DFT results

crystal; symmetry; system; experiment; functional; remark; result
In-Au-Sn compound InAuSn; F-43m; -; -; hybrid DFT (HSE06); -; computed E_gap 0.00 eV
Cd2 Hg1 S1 Se2 Te1 Zn1; Pm; -; -; BEEF-vdW; -; mean atomic volume 29.5 Å3/atom
lead cadmium telluride Pb4CdTe5; I4/m; -; -; BLYP; -; enthalpy of formation -0.42 eV per atom
N2 P1 Rb1; Fd-3m; -; -; DFT-PBEsol; doubtful: two programs disagree under PBEsol; lowest optical phonon frequency at Γ (imaginary shown as negative) -115.6 cm^-1
ZnInAsSe; R3m; -; -; hybrid DFT (HSE06); -; computed direct gap E_g,dir 0.975 eV
MgZnSeTe; R3m; +1.6% biaxial strain in the (0001) plane; -; DFT (r2SCAN); -; "lattice parameter a 4.343 Å; cell parameter along the c axis 20.67 Å; mass density 4.371 g/cm³; mean nearest-neighbour (NN) spacing 2.554 Å; smallest first-neighbour distance of magnesium 2.609 Å; d_max from Mg to its first coordination shell 2.813 Å"
Ga3AlP2Sb2; P3m1; -; -; SevenNet-0 (machine-learned potential); -; lowest optical phonon frequency at Γ (imaginary shown as negative) 28.12 cm^-1
Mg-Pt-Al compound MgPt2Al; I4/mmm; -; -; DFT (r2SCAN); -; resistivity ρ at 300 K 4.4 micro-ohm cm
tin germanide SnGe4; R3m; +1.6% uniaxial strain along [0001]; -; DFT-PBEsol; -; mean atomic volume 25.4 Å3/atom
InGa2AlAs4; Pmm2; -; -; DFT (r2SCAN); -; mean atomic volume 24.1 Å3/atom
aluminum tin telluride AlSnTe3; P-31m; -1% biaxial strain in the (0001) plane; -; DFT (LDA); without LO-TO splitting; highest Γ-point phonon frequency 289 cm^-1
rubidium mercury scandium fluoride RbHgScF6; P312; -; -; hybrid DFT (HSE06); -; computed direct gap E_g,dir 5.413 eV
cesium rubidium mercury telluride CsRbHgTe; F-43m; -; -; WC; without LO-TO splitting; highest Γ-point phonon frequency 78 cm^-1
LaIrAu; P-6m2; -; -; hybrid DFT (HSE06); -; "electronic DOS in a window of about ±0.2 eV centered on the Fermi energy 0.732 states/eV per atom; mean Fermi velocity ⟨v_F⟩ 3.509 10⁵ m/s"
Ba1 N2 Si1; I-42d; +2.4% biaxial strain in the (110) plane; unstrained Ba1 N2 Si1 (Cmce): volume 15.09 Å³/atom (150 K, diffraction); PET-OMat-S (machine-learned potential); -; mean atomic volume 15.1 Å3/atom
potassium lanthanum oxide KLaO2; R-3m; -; -; DFT-PBEsol; without LO-TO splitting; highest Γ-point phonon frequency 413 cm^-1
Nb-Ir-Co compound NbIrCo2; P4/mmm; -; -; DFT-PBEsol; -; "mean ρ_0 × λ over crystal directions 9.607 10⁻¹⁶ Ω m²; basal-plane ρλ 10.47 10⁻¹⁶ Ω m²; bulk resistivity × MFP, c direction 8.242 10⁻¹⁶ Ω m²; Poisson's ratio ν_H in the Hill approximation 0.263; longitudinal sound speed in the polycrystalline material 6.173 km s⁻¹; transverse elastic wave velocity in the polycrystal 3.500 km s⁻¹"
AcCuOTe; P4/nmm; +1% biaxial strain in the (001) plane; -; DFT-PBEsol; doubtful; static k value 18.7
Zr-Co-Cu compound Zr5Co4Cu; P4/mmm; -; -; SG4; -; computed E_gap 0.00 eV
In-Al compound In3Al; Cmmm; -; -; LDA (VWN); -; computed E_gap 0.00 eV
Hf-Pt-Ga compound HfPtGa; P-6m2; -; -; r²SCAN+SOC; -; enthalpy of formation -0.91 eV per atom
scandium aluminum nitride Sc3AlN4; I4/mmm; -1% biaxial strain in the (001) plane; -; hybrid DFT (HSE06); -; mean atomic volume 10.5 Å3/atom
indium gallium aluminum antimonide In2GaAlSb4; Pmm2; -; -; DFT (r2SCAN); -; mean atomic volume 32.1 Å3/atom
As1 In1 O4; C2221; -; -; HSE06+BSE; -; "binding energy of the first direct exciton 0.752 eV; n at 589 nm including e–h interaction 1.874"
hafnium zirconium titanium silicide Hf2ZrTiSi2; Fmm2; -; -; DFT (r2SCAN); -; "λ_e-ph 0.241; electron mean free path λ (300 K) 9.143 nm"
Y2Sc3In2N7; R3m; -4.5% biaxial strain in the (0001) plane; -; vdW-DF3-opt2; -; computed direct gap E_g,dir 0.773 eV
francium scandium sulfide FrScS2; P63/mmc; -; -; SG4; -; "elastic stiffness coefficient c13 27.16 GPa; elastic stiffness coefficient c33 111.3 GPa; elastic stiffness coefficient c44 28.74 GPa; Poisson's ratio ν_H in the Hill approximation 0.248; longitudinal sound speed in the polycrystalline material 4.103 km s⁻¹; transverse elastic wave velocity in the polycrystal 2.373 km s⁻¹"
As1 Cu1 S2 Sc2; I-4m2; -; -; hybrid DFT (HSE06); -; enthalpy of formation -1.27 eV per atom
elpasolite K2LiAlH6; -; at 3 GPa; -; PET-OMat-S (machine-learned potential); -; mean atomic volume 11.0 Å3/atom
diamond cubic Si; Fd-3m; -; band gap 1.12 eV (diamond cubic, 300 K, absorptance spectroscopy with Tauc analysis); hybrid DFT (HSE06); -; computed E_gap 1.14 eV
La2 O4 Se1 Te1 Y2; Amm2; -2% biaxial strain in the (001) plane; -; hybrid DFT (HSE06); -; computed E_gap 2.90 eV
NbNi4Ga; C2/m; -; -; DFT-PBEsol; -; Debye temperature derived from elastic moduli 396.7 K